{"formula": "tetragonal dimagnesium silicate", "sg": "I4/mmm", "measured": "Mg2SiO4 (Pnma): volume 10.37 Å³/atom (diffraction)", "xc": "DFT (PBEsol)", "volume [Å³/atom]": 9.2}
{"formula": "WAl5", "sg": "R32", "case": "-2% biaxial strain in the (10-10) plane", "xc": "r2SCAN meta-GGA", "volume [Å³/atom]": 14.7}
{"formula": "TiFeNiAl", "sg": "F-43m", "xc": "WC", "volume [Å³/atom]": 12.1}
{"formula": "Na5AuAs2", "sg": "R-3m", "xc": "r2SCAN meta-GGA", "volume [Å³/atom]": 23.3}
{"formula": "monoclinic ordered NaInS₁.₅Te₀.₅", "sg": "C2", "xc": "r2SCAN meta-GGA", "volume [Å³/atom]": 28.8}
{"formula": "HfNb6C2N5", "sg": "Imm2", "case": "at 16 GPa", "xc": "HISS", "volume [Å³/atom]": 10.3}
{"formula": "NbSTe", "sg": "F-43m", "xc": "AM05", "volume [Å³/atom]": 24.2}
{"formula": "tetragonal Al₈Ni₃Rh₃Ru₂", "sg": "P4/mmm", "case": "+0.5% (001) biaxial strain", "xc": "SevenNet-0 (machine-learned potential)", "volume [Å³/atom]": 13.2}